Simulation summary

Compound & Space group & System & Functional & Remark & Result & experimental value \\
\hline
AgInO & No. 111 & - & GGA-PBEsol & - & formation energy per atom -0.2 eV atom⁻¹ & - \\
zinc-blende InP & F-43m & -1.2% biaxial strain in the (001) plane & SevenNet-l3i5+D3(BJ) (machine-learned potential) & without LO-TO splitting & ω_max(Γ) 340 1/cm & InP (F-43m): highest zone-centre phonon 304 cm⁻¹ (at room temperature, by Raman scattering, on a single crystal) \\
ordered In0.75Ga0.25Se0.75S0.25 & No. 156 & -4.5% biaxial strain in the (0001) plane & PBE+D3(BJ) & - & wavenumber of the lowest-lying optical phonon at the Brillouin zone centre (negative if imaginary) 17.92 1/cm & - \\
P2Se5 & No. 43 & - & HSE06 hybrid DFT & - & calculated energy band gap 1.2 eV & - \\
ordered AlTe0.5S0.5 & No. 69 & - & GGA-PBEsol & - & cell volume per atom 24 Å³ per atom & - \\
Co2FeAl & Fm-3m & - & EAM (force field) & - & longitudinal wave speed c_L in a polycrystal 6.163 km s⁻¹; transverse wave speed c_T in a polycrystalline solid 3.087 km s⁻¹; θ_D from elastic constants 448.4 K & - \\
ordered W0.5Mo0.5Se1.5Te0.5 & - & two-dimensional structure, +1.5% uniaxial strain along a shortest lattice vector, other dimensions held & HSE06@PBE & doubtful & ionization potential 5.4 eV & - \\
TaWS4 & - & sheet & RPBE & - & WF 5.7 eV & - \\
NaSrHg2 & Fm-3m & - & PBE+rVV10L & - & cell volume per atom 29 Å³ per atom & - \\
rock-salt LaS & Fm-3m & - & PET-MAD-S 1.6 (machine-learned potential) & - & cell volume per atom 26 Å³ per atom & volume 25.08 Å³/atom (diffraction) \\
TiBaO3 & No. 221 & on the lattice of BaTaO3 & BLYP & - & Poisson's ratio (Voigt–Reuss–Hill average) 0.209; longitudinal wave speed c_L in a polycrystal 6.267 km s⁻¹; transverse wave speed c_T in a polycrystalline solid 3.801 km s⁻¹; θ_D from elastic constants 512.8 K & unstrained TiBaO3 (P4mm): Poisson's ratio 0.3 (ceramic, poled, 5.55 g/cm3), longitudinal speed of sound 5.47 km/s (thickness mode of piezoelectric plate), transverse speed of sound 3.16 km/s (ceramic, poled, 90° cut to poling axis) \\
alpha-Cs3Sb2Cl9 & P321 & -0.75% biaxial strain in the (11-20) plane & PBE0@PBE & - & calculated direct band gap 3.836 eV & unstrained Cs3Sb2Cl9 (orthorhombic beta phase, Pnma): optical gap 2.98 eV (UV-vis diffuse reflectance) \\
ScGaN2 & P3m1 & +4.5% biaxial strain in the (11-20) plane & GGA-PBEsol & without LO-TO splitting & ω_max(Γ) 583 1/cm & - \\
GaAs & No. 123 & - & SCAN & - & formation energy per atom 0.3 eV atom⁻¹ & GaAs (F-43m): formation enthalpy -71 kJ/mol (298 K, thermochemical tables) \\
ordered AlP0.5As0.25Sb0.25 & No. 111 & -2.4% uniaxial strain along [110] & GGA-PBE & without LO-TO splitting & ω_max(Γ) 396 1/cm & - \\
GaFe2Mn & No. 139 & +1.5% biaxial strain in the (001) plane & GGA-PBEsol & doubtful & strain energy 5.194 meV atom⁻¹ & - \\
BiSbTe3 & No. 156 & at 1 GPa & r²SCAN+D3(BJ) & - & cell length a 4.311 Å; c-axis lattice parameter 30.55 Å; crystal density 7.228 g cm⁻³; mean nearest-neighbour distance 3.052 Å; d_min(Sb–first shell) 2.997 Å; longest Sb–neighbour distance in the first coordination sphere 3.155 Å & - \\
1T-TaSe2 & - & -3% biaxial strain in the (0001) plane, other dimensions held & r²SCAN+rVV10 & - & mean density of states in a window of roughly ±0.2 eV centred on E_F 0.442 states/eV per atom; average Fermi velocity 6.145 10⁵ m/s; strain energy 23.54 meV atom⁻¹; mean in-plane stress σ_∥ (positive = tensile) -5.845 GPa & - \\
PtTiS2Se2 & No. 10 & - & HSEsol & - & calculated energy band gap 0.8 eV & - \\
B1 InN & - & +2.25% shear strain between [110] and [001] & PET-OMat-S (machine-learned potential) & - & strain energy 2.492 meV atom⁻¹; shear stress τ 2.671 GPa & - \\
ReVS4 & No. 187 & - & PBE+D3(BJ) & - & cell volume per atom 16 Å³ per atom & - \\
alpha-quartz GeO2 & No. 154 & - & GGA-PBEsol & - & formation energy per atom -1.6 eV atom⁻¹ & formation enthalpy -551 kJ/mol (hexagonal, 298 K) \\
Ge2PBr & - & two-dimensional structure, +2% biaxial strain in its plane & r2SCAN meta-GGA & - & hole effective mass (harmonic mean over directions) 0.287 mₑ & - \\
FeSe & - & sheet & PW91 & doubtful & mean density of states in a window of roughly ±0.2 eV centred on E_F 0.712 states/eV per atom & - \\